When In₃Ga₅Al₂As₁₀ [Pm] is calculated with PET-OMat-S (machine-learned potential), the atomic volume is 25.4 Å3/atom.
When MgCdO₂ [P4/mmm] is calculated with DFT (PBEsol), the atomic volume is 11.6 Å3/atom.
We ran MACE-MPA-0+D3(BJ) (machine-learned potential) on Sn2SiGeO8 [Imm2] and found that its atomic volume is 10.5 Å3/atom.
When SiGe₇ [P4̄3m] is calculated with DFT (PBE), the atomic volume is 23.4 Å3/atom.
When Na₂Cd₃Se₂S₂ [Cmm2] is calculated with DFT (PBEsol), the atomic volume is 26.0 Å3/atom.
We ran DFT (PBE) on LaNi₂SnSi [I4mm] and found that its atomic volume is 18.7 Å3/atom.
When ScB2N3 [C2/m] is calculated with SevenNet-0 (machine-learned potential), the atomic volume is 9.1 Å3/atom.
We ran MACE-MPA-0 (machine-learned potential) on Li4H8O4I2BrCl [Pm] and found that its atomic volume is 14.7 Å3/atom.
We ran DFT-LDA on MoWFe₂Ga₄Ge₄ [I4̄2m] and found that its atomic volume is 15.2 Å3/atom.
We ran DFT (PBEsol) on rocksalt LiCl and found that its atomic volume is 16.2 Å3/atom. Experimentally, LiCl (Fm-3m) has a volume of 17.00 Å³/atom (diffraction).
When Hf₃P₂Se₂S [Amm2] is calculated with DFT (PBE), the atomic volume is 20.4 Å3/atom.
When MgSnSSe [R3m] is calculated with MACE-MPA-0 (machine-learned potential), the atomic volume is 23.2 Å3/atom.
When HfTiGe2O8 [Immm] is calculated with r²SCAN+rVV10, the atomic volume is 10.4 Å3/atom.
We ran PBE+U on Cu₄OS [P4̄3m] and found that its atomic volume is 17.0 Å3/atom.
When 3C-SiC [F4̄3m] is calculated with SevenNet-l3i5 (machine-learned potential), the atomic volume is 10.5 Å3/atom. Experiment gives it a volume of 10.35 Å³/atom (diffraction).
We ran MACE-MPA-0 (machine-learned potential) on L10 FePd [P4/mmm] and found that its atomic volume is 14.0 Å3/atom.
When 3R-MoS2 [R3m] is calculated with r²SCAN+D3(BJ), the atomic volume is 17.8 Å3/atom. Measurements on it find a volume of 17.73 Å³/atom (diffraction).
We ran MACE-MPA-0+D3(BJ) (machine-learned potential) on ZnCdO₂ [P4̄m2] and found that its atomic volume is 14.2 Å3/atom.
When Sr₂HfZrO₆ [P4/mcc] is calculated with MACE-MPA-0 (machine-learned potential), the atomic volume is 14.2 Å3/atom.
We ran MACE-MPA-0 (machine-learned potential) on Si₇C [P4̄3m] and found that its atomic volume is 17.3 Å3/atom.
When α-quartz SiO2 [P3121] is calculated with non-SCC DFTB (tight binding), the atomic volume is 12.3 Å3/atom. When it is measured, the volume is 12.56 Å³/atom (diffraction).
We ran PET-MAD-S 1.6 (machine-learned potential) on Heusler LiPd₂Ge [Fm3̄m] and found that its atomic volume is 13.7 Å3/atom.
When Sc₄SbAs₃Se₈Te₄ [R3m] is calculated with DFT-LDA, the atomic volume is 24.1 Å3/atom.
We ran DFT (PBE) on Fe2P-type Co₂P and found that its atomic volume is 10.7 Å3/atom. When Co2P (Pnma) is measured, the volume is 10.92 Å³/atom (diffraction).
We ran SevenNet-0 (machine-learned potential) on GeSiO4 [P21] and found that its atomic volume is 15.5 Å3/atom.
When LiAlSiGeO6 [C2] is calculated with DFT (PBE), the atomic volume is 10.6 Å3/atom.
We ran PET-MAD-S 1.6 (machine-learned potential) on W₂MoS₈O [Cmmm] and found that its atomic volume is 25.9 Å3/atom.
When InGaPAs [Pmm2] is calculated with DFT (PBEsol), the atomic volume is 23.9 Å3/atom.
We ran DFT (PBEsol) on Zn₄SiGe₃N₈ [P1] and found that its atomic volume is 11.1 Å3/atom.
We ran MEAM (force field) on Cu3Au-type Cu₃Pd and found that its atomic volume is 12.0 Å3/atom. As measured, Cu3Pd (Pm-3m) has a volume of 12.56 Å³/atom (diffraction).
We ran r2SCAN meta-GGA on cubic antiperovskite Ca3GeO [Pm-3m] and found that its atomic volume is 21.0 Å3/atom. As measured, it has a volume of 21.14 Å³/atom (diffraction).
We ran SevenNet-0 (machine-learned potential) on SnTiO4 [P312] and found that its atomic volume is 25.7 Å3/atom.